Computed values

In experiments on unstrained NiBi (NiAs type, P63/mmc), a = 4.072, c = 5.345 Å. r2SCAN meta-GGA gives NiAs-type NiBi (P63/mmc) (+1% uniaxial strain along [0001]) a cell length a of 4.107 Å, a lattice parameter c of 5.284 Å, a theoretical density of 11.52 g cm⁻³, an average distance from each atom to its closest neighbor of 2.678 Å, a minimum first-shell distance around Ni of 2.642 Å and a longest Ni–X distance (X = first-shell neighbor) of 2.714 Å. DFT (PBE) predicts that BaCaMn2Bi4 intermetallic (P4mm) (-2% equibiaxial strain in (100)) (remark: not the ground state; doubtful) has a density of states N(E) averaged over approximately E_F ± 0.2 eV of 0.585 states/eV per atom. PET-OMat-S (machine-learned potential) gives VMn5Co4 intermetallic (P4/mmm) an enthalpy of formation of -0.07 eV per atom. In experiments on unstrained AgAlO2 (P63/mmc), a = 2.896, c = 12.219 Å (structure determination). DFT (PBEsol) predicts that 2H delafossite AgAlO2 (+0.5% equibiaxial strain in (0001)) has a cell length a of 2.896 Å, a lattice parameter c of 12.16 Å, a theoretical density of 6.271 g cm⁻³, an average distance from each atom to its closest neighbor of 1.966 Å, a minimum first-shell distance around Ag of 2.087 Å and a longest Ag–X distance (X = first-shell neighbor) of 2.087 Å. DFT (PBEsol) predicts that ordered In0.75Ga0.25N (Cm) (Cm-ordered, unlike-pair fraction 46%) (remark: doubtful: it relaxed to a cell whose proportions differ from the given one's by over 8%) has a volume per atom of 14.4 Å^3/atom. r2SCAN meta-GGA predicts that Ga2PSb (P-4m2) has a volume per atom of 24.3 Å^3/atom. DFT-LDA predicts that InAlO3 (indium aluminum oxide) (R3c) has a wavenumber of the lowest-lying optical phonon at the Brillouin zone centre (negative if imaginary) of 148.7 cm^-1. PET-OMat-S (machine-learned potential) gives AlB2N3 (Amm2) (remark: doubtful: it includes the strain energy of another functional's geometry) an enthalpy of formation of -0.73 eV per atom. EAM (force field) predicts that ZrW2 intermetallic (Fd-3m) (under uniaxial strain of +2.4% in the [111] direction) has a strain energy of 8.448 meV per atom and a σ_uniaxial (tensile > 0) of 6.043 GPa. DFT (PBEsol) predicts that ScTaO4 (P21) has a calculated bandgap of 3.17 eV. GFN1-xTB (tight binding) gives C7Si5 (Cm) (+1% biaxial (010) strain at constant perpendicular cell length) a density of states N(E) averaged over approximately E_F ± 0.4 eV of 0.123 states/eV per atom. HSE06@PBE predicts that CO4Si (P63) has a calculated bandgap of 8.04 eV. DFT (PBE) gives Ba2TaSnO6 (barium tantalum tin oxide) (P4/mmm) (+2.4% equibiaxial strain in (100)) a density of states N(E) averaged over approximately E_F ± 0.2 eV of 0.091 states/eV per atom. DFT (PBE) gives Mn3Fe3Sn2N2 (manganese iron tin nitride) (P-4m2) (+1.6% equibiaxial strain in (100)) a net spin moment of 1.16 μB per atom. DFT (PBEsol) predicts that TiNb6N7 (titanium niobium nitride) (R-3m) has a cell length a of 3.064 Å, a lattice parameter c of 53.34 Å, a theoretical density of 8.078 g cm⁻³ and an average distance from each atom to its closest neighbor of 2.171 Å. DFT-LDA predicts that ordered SnSe0.5Te1.5 (P-6m2) (fixed Mo2SeTe3 cell) has a density of states N(E) averaged over approximately E_F ± 0.4 eV of 0.632 states/eV per atom.